1. Ge2Si (P3m1), -0.75% biaxial strain in the (0001) plane: r²SCAN ΔE vs. the undeformed cell 1.710 meV atom⁻¹, average of the two in-plane principal stresses (tension taken as positive) -1.539 GPa
2. TaRu3 (No. 194): GGA-PBEsol (remark: without LO-TO splitting) ω_max(Γ) 230 cm⁻¹
3. Ag2InGaSe2Te2 (C2), +1% biaxial strain in the (001) plane: r²SCAN computed energy band gap 0.6 eV
4. Zr2BiSb (No. 160): HISS electronic density of states near the Fermi level (within about 0.2 eV) 0.172 states/eV per atom, average Fermi velocity 3.112 10⁵ m/s
5. beta-InSe (No. 194), -1% uniaxial strain along [11-20]: r²SCAN+D3(BJ) (remark: without LO-TO splitting) ω_max(Γ) 230 cm⁻¹ [experiment: unstrained InSe (P63/mmc): highest zone-centre phonon = 227 cm⁻¹ (micro-Raman at room temperature)]
6. Na2ZnSnSe2S2 (No. 5): TASK electron effective mass 0.39 m0
7. Ag2ZnSiS2Se2 (Fmm2): r²SCAN lowest optical-branch frequency at the BZ center (negative for an imaginary mode) 40.14 cm⁻¹
8. ScInZr2B4 (No. 65): HSE computed energy band gap 0.0 eV
9. CSi3 (No. 187): HSE volume 15 Å3/atom
10. half-Heusler HfIrSb: r²SCAN ρ_calc 13.12 g/cm^3, mean nearest-neighbour distance 2.725 Å, length of lattice vector a 6.293 Å, mean bond length between the Hf site and its 4 nearest neighbours 2.725 Å
11. YScIn2N4 (Cmmm): GGA-PBEsol lowest optical-branch frequency at the BZ center (negative for an imaginary mode) 113.5 cm⁻¹
12. Ta2IrCo3 (No. 166): HSE electronic density of states near the Fermi level (within about 0.2 eV) 0.488 states/eV per atom, spin polarisation in the vicinity of the Fermi level -2.69 %, largest atomic spin magnetic moment 2.088 Bohr magnetons
13. GaSc4N5 (No. 44): PET-OMat-S+D3(BJ) (machine-learned potential) lowest optical-branch frequency at the BZ center (negative for an imaginary mode) 104.2 cm⁻¹
14. CrSe2 (No. 166): rVV10 net spin moment 0.7 μB per atom
15. TiNiGe (Pnma), +2% uniaxial strain along [010]: vdW-DF2 (remark: without LO-TO splitting) ω_max(Γ) 264 cm⁻¹
16. TaMnIrAl (F-43m), +0.75% uniaxial strain along [111]: optPBE-vdW (remark: without LO-TO splitting) ω_max(Γ) 300 cm⁻¹